Simulation summary

Crystal  Space group  System  experiment  Theory  Remark  Result
BeZn2S3  No. 44  (010) facet, 21.9 Å thin film  -  PBEsol  -  E_vac − E_VBM 6.01 eV
chalcopyrite cadmium tin arsenide  No. 122  Se_Cd center, 1/8 substitution  -  r²SCAN  doubtful  net spin magnetization integrated over the cell 0.000 μB; max. atomic spin moment m_s 0.000 μB
TaNbP2  C2  neutral Nb vacancy (site 2 of 2), 36-atom cell, from the pure elements  -  GAM  doubtful: it includes the strain energy of another functional's geometry  ΔE_f 4.85 eV
ordered In0.75Ga0.25P0.75As0.25  No. 156  neutral V_As center, calculated in a cell of 32 atoms  -  MS0  doubtful: the moment doesn't fit the electron count, so bands are partly filled on this k-mesh  net spin magnetization integrated over the cell 0.550 μB; max. atomic spin moment m_s 0.052 μB
Be6NiZn  R-3m  Fe substituting for Be (next to 10 Be, 1 Ni and 3 Zn), 1 in 24  -  r²SCAN  -  substitution energy E_sub 0.39 eV
LaSF (lanthanum fluoride sulfide)  No. 62  Br_F center, 1/8 substitution  undoped LaSF (P4/nmm): optical gap 2.8 eV (at an unstated temperature)  r²SCAN  -  computed largest energy gap near the Fermi level 3.143 eV; computed gap between the highest occupied and lowest unoccupied levels 3.143 eV
ZnBi2F12  -  O_F center (site 2 of 6) in a sheet, O doping level: 8.33%  -  r²SCAN  -  net spin magnetization integrated over the cell 1 μB
SmMoO4Cl  C2/m  N substituting for O (site 1 of 3), 12.5% N  -  mTASK  -  net spin magnetization integrated over the cell 11 μB; max. atomic spin moment m_s 4.918 μB